DFT results

DFT-PBEsol gives ZrAl2 (zirconium dialuminide) (P6/mmm, #191) a cell volume per atom of 17.7 Å3/atom.
DFT-PBEsol predicts that Rb2MoH4Br2 (I4/mmm) has a cell volume per atom of 21.5 Å3/atom.
vdW-DF3-opt2 gives AuAg3Te2 (R32, #155) a cell volume per atom of 28.6 Å3/atom. When AuAg3Te2 (I4132) is measured, the volume is 23.37 Å³/atom (diffraction).
DFT-HSE06 gives ZnMgTe2 (R3m, #160) a cell volume per atom of 31.3 Å3/atom.
DFT-r2SCAN predicts that AlHg3La (I4mm, #107) (+0.5% (001) biaxial strain) has a cell volume per atom of 24.2 Å3/atom.
revTPSS predicts that NbOsP (F-43m) has a cell volume per atom of 16.8 Å3/atom.
PET-OMAD-S (machine-learned potential) gives Ga4NAs3 (Cm, #8) a cell volume per atom of 19.4 Å3/atom.
PET-OMAD-S (machine-learned potential) predicts that Cu2ZnSnSe4 (CZTSe) (I-42m, #121) has a cell volume per atom of 22.6 Å3/atom. In the lab, it shows a volume of 22.93 Å³/atom (diffraction).
DFT-r2SCAN gives CaZn2AlSi (Imm2) a cell volume per atom of 18.2 Å3/atom.
DFT-r2SCAN predicts that CaH2 (calcium hydride) (Fm-3m, #225) has a cell volume per atom of 13.3 Å3/atom. Measurements on CaH2 (Pnma) find a volume of 12.25 Å³/atom (150 K, diffraction).
DFT-HSE06 predicts that TiBaAs2 (P6_3/mmc, #194) has a cell volume per atom of 24.4 Å3/atom.
HISS gives AlZn2Y4In (R-3m, #166) a cell volume per atom of 24.0 Å3/atom.
MACE-MPA-0 (machine-learned potential) predicts that PbHg4Se2Te3 (R3m) has a cell volume per atom of 36.6 Å3/atom.
DFT-r2SCAN gives Rh2Ir (I4/mmm, #139) a cell volume per atom of 13.9 Å3/atom.
HSE12 predicts that Zr3Ga5 (Pmmm) has a cell volume per atom of 18.0 Å3/atom.
DFT-PBEsol gives Ru2IrNi2Al5 (P4mm) (+1.5% uniaxial strain along [100]) a cell volume per atom of 12.7 Å3/atom.
r2SCAN+rVV10 predicts that Zr3Se3S2Te (P1) has a cell volume per atom of 26.0 Å3/atom.
GFN1-xTB (tight binding) gives B2NP (P-4m2, #115) (ε_[001] = -1%, uniaxial) a cell volume per atom of 8.8 Å3/atom.
r2SCAN+D3(BJ) gives AlGaN2 (P4/nmm, #129) (at a pressure of 2 GPa) a cell volume per atom of 8.8 Å3/atom.
DFT-r2SCAN gives AlInBAs3 (Cm, #8) a cell volume per atom of 21.1 Å3/atom.
DFT-r2SCAN predicts that AgPtW (P4/nmm, #129) (+2.4% (001) biaxial strain) has a cell volume per atom of 16.4 Å3/atom.
WC predicts that CuPt-ordered Ga2PAs has a cell volume per atom of 21.8 Å3/atom.
PET-MAD-S 1.6 (machine-learned potential) predicts that Ca3SnF2 (Cmcm) has a cell volume per atom of 23.2 Å3/atom.
DFT-HSE06 predicts that AuAgLa2 (R-3m, #166) has a cell volume per atom of 31.2 Å3/atom.
DFT (LDA) predicts that In3NAs2 (P3m1, #156) (-1% (10-10) biaxial strain) has a cell volume per atom of 22.9 Å3/atom.
DFT-HSE06 gives BiZn3Sr3As2H3 (R3, #146) (at a pressure of 10 GPa) a cell volume per atom of 17.1 Å3/atom.
DFT-PBEsol gives Ga2Al2SbAs3 (Pmm2, #25) (+0.75% (001) biaxial strain) a cell volume per atom of 24.4 Å3/atom.
PET-MAD-S 1.6 (machine-learned potential) predicts that Sr2CdSb2 (Cmc21) (+1% uniaxial strain along [001]) has a cell volume per atom of 33.9 Å3/atom.
DFT-PBEsol predicts that B3AlP2Sb2 (P3m1) has a cell volume per atom of 16.6 Å3/atom.
r2SCAN+SOC predicts that Ti2O (dititanium oxide) (Pnnm, #58) has a cell volume per atom of 12.0 Å3/atom.
PET-OMat-S (machine-learned potential) gives TiMoSi (P-62m) a cell volume per atom of 15.2 Å3/atom.
DFT-HSE06 predicts that Cu2InAlSe4 (I-42m) has a cell volume per atom of 23.3 Å3/atom.